Calculations on ordered In₀.₅Ga₀.₅Se (Pm, #6) with PBE+D3(BJ) yield a unit cell dimension a of 8.456 Å, a unit-cell parameter b of 3.892 Å, a lattice parameter c of 13.52 Å, a mass density of 5.304 g/cc, a mean nearest-neighbour distance of 2.531 Å and a ∠(a, c) of the conventional cell of 105.5 °.
With vdW-DF-C09, we obtain for an atomically thin sheet of lutetium vanadium sulfide LuVS₆ (Pm, #6) (number of layers: 1) a N(E) within ~0.2 eV of EF of 0.286 states/eV per atom.
With LDA+SOC, we obtain for the LaBC (100) surface (I4mm, #107) (slab thickness = 8.0 Å) a valence band maximum below the vacuum level of 2.18 eV.
Calculations on the point defect Mo_{Re} in ReFe₃ intermetallic (P6₃/mmc, #194) (1 in every 6 substituted) with DFT-PBE yield a N(E) within ~0.4 eV of EF of 1.095 states/eV per atom, a spin polarization ratio near the Fermi energy of -2.58 % and a maximum site-projected spin moment of 0.053 μB.
Calculations on the lithium tantalum niobium oxide Li₂TaNbO₆ (R3, #146) with DFT-PBEsol yield a formation energy from the elements of -2.79 eV/atom.
Calculations on silver subfluoride (Ag2F) (P-3m1) with DFT-r2SCAN yield a N(E) within ~0.4 eV of EF of 0.108 states/eV per atom.
Calculations on the (010) surface of TiVCo2Si2 (P21/m) (5.5 Å film) with DFT-PBEsol yield a WF of 4.73 eV.
Calculations on the rock-salt silicon carbide (001) surface (Fm3̄m, #225) (slab thickness = 8.1 Å) with DFT-PBE yield an E_surf of 1.32 J/m2. When SiC (phase not stated) is measured, the mean surface energy is 2.8 J/m² (ceramic).
With PBE0, we obtain for the point defect C_{N} (site 5 of 6) in gallium aluminum nitride Ga₂AlN₃ (P3m1, #156) (with 16.7% carbon) (remark: doubtful) a calculated largest spacing between adjacent energy levels near the Fermi level of 1.208 eV, a net magnetic moment of the simulation cell (spin only) of 0.120 μB and a maximum site-projected spin moment of 0.064 μB. Measurements on Ga2AlN3 (alloy, P63mc) find a band gap of 4.09 eV (film, photoluminescence peak).
Calculations on monoclinic ZrO2 (P21/c) with MACE-MPA-0 (machine-learned potential) yield a volume per atom of 12.3 Å^3/atom. When it is measured, the volume is 11.70 Å³/atom (diffraction).
With DFT (LDA), we obtain for a sheet of HfSSe (C2/m) (2 layers) a valence band maximum below the vacuum level of 5.94 eV.
With DFT-PBE, we obtain for the cobalt hafnium zirconium germanide Co₄HfZrGe₄ (Cmmm, #65) a N(E) within ~0.4 eV of EF of 0.726 states/eV per atom.
Calculations on the (100) face of rubidium oxide RbO (Immm, #71) (slab thickness = 6.2 Å) with DFT-r2SCAN yield a valence band maximum below the vacuum level of 2.12 eV.
With DFT-r2SCAN, we obtain for the (110) face of ruthenium iridium silicide RuIrSi₂ (P4/mmm, #123) (slab thickness = 6.3 Å) (remark: doubtful) a N(E) within ~0.2 eV of EF of 0.343 states/eV per atom.
Calculations on MgGeTi₂O₆ (R3, #146) with DFT-r2SCAN (remark: doubtful: it includes the strain energy of another functional's geometry) yield a ΔE_mix vs. R3̄ GeTiO₃ and R3̄ MgTiO₃ of 102.5 meV atom⁻¹.
Calculations on Mg₂HfZrTi₂O₁₀ (Cm, #8) with SCAN (remark: doubtful: it includes the strain energy of another functional's geometry) yield a formation energy from the elements of -3.48 eV/atom.
Calculations on Fe₅Ni intermetallic (Cmmm, #65) with EAM (force field) yield a bulk modulus B0 of 164 GPa.
With SCAN, we obtain for an atomically thin sheet of Sn₂GeSe₆ (C2/m, #12) (2L) a directional harmonic mean hole mass ⟨1/mh*⟩⁻¹ of 0.338 m0.
With DFT-PBE, we obtain for the (100) surface of NbWSi4 (C2/m) (12.1 Å film) a N(E) within ~0.2 eV of EF of 0.540 states/eV per atom.
Calculations on the (010) face of lithium cobalt gallium oxide LiCo₂GaO₄ (C2/m, #12) (slab thickness = 4.2 Å) with r2SCAN+rVV10 yield a N(E) within ~0.2 eV of EF of 1.047 states/eV per atom.
With DFT-r2SCAN, we obtain for the point defect Re_{W} (site 1 of 2) in tungsten molybdenum chromium carbide W₂MoCrC₄ (Pmm2, #25) (with 12.5% rhenium) a N(E) within ~0.4 eV of EF of 0.202 states/eV per atom.
Calculations on LaAlTa2O8 (C2) with PBE0@PBE yield a calculated largest spacing between adjacent energy levels near the Fermi level of 5.891 eV and a calculated energy of the lowest unoccupied state relative to the highest occupied state of 5.891 eV.
Calculations on the strontium cadmium iridium oxide Sr₃CdIrO₆ (R3̄c, #167) with DFT-HSE06 yield a magnetization M of 0.09 μ_B/atom.
With RPBE, we obtain for the CuPt-ordered InSb₀.₅As₀.₅ (112̄0) surface (R3m, #160) (slab thickness = 6.8 Å) (remark: doubtful: it includes the strain energy of another functional's geometry) an E_surf of 0.33 J/m2.
Calculations on Mg₃ZnSeS₃ (Pm3̄m, #221) with SevenNet-l3i5 (machine-learned potential) (remark: doubtful: the cell and its end members may not have kept one structure) yield a ΔE_mix vs. Pm3̄m Mg₃ZnS₄ and Pm3̄m Mg₃ZnSe₄ of 28.80 meV atom⁻¹.
With SCAN, we obtain for RbSrAu₁₀ intermetallic (P6/mmm, #191) (remark: doubtful) a N(E) within ~0.4 eV of EF of 0.317 states/eV per atom.
Calculations on the beta-lithium sulphate (100) surface (P2₁/c, #14) (slab thickness = 8.1 Å) with DFT-PBE yield a valence band maximum below the vacuum level of 7.26 eV.
Calculations on InGa3As3P (Amm2) with DFT-PBEsol yield a unit cell dimension a of 4.036 Å, a unit-cell parameter b of 8.084 Å, a lattice parameter c of 11.45 Å, a mass density of 5.153 g/cc, a mean nearest-neighbour distance of 2.453 Å and a P–neighbour distance averaged over the 4 closest atoms of 2.435 Å.
With DFT-PBEsol, we obtain for a neutral W-on-Mo antisite in W2Mo (P-3m1) (27-atom cell, Mo-rich) a defect formation energy of 0.01 eV.
Calculations on a neutral Ti vacancy in TiTaNbC3 (P3m1) (24-atom cell, from the pure elements) with DFT-PBE yield a defect formation energy of 6.30 eV.
Calculations on the rock-salt silver(I) chloride (001) surface (Fm3̄m, #225) (slab thickness = 16.3 Å) with HSE06@PBE yield a calculated min. direct gap of 3.775 eV. When bulk AgCl (Fm-3m) is measured, the smallest direct gap is 5.15 eV.
Calculations on the (100) face of yttrium scandium indium nitride YSc₃In₂N₆ (C2/m, #12) (slab thickness = 9.8 Å) with DFT (LDA) (remark: doubtful: it includes the strain energy of another functional's geometry) yield an E_surf of 2.42 J/m2.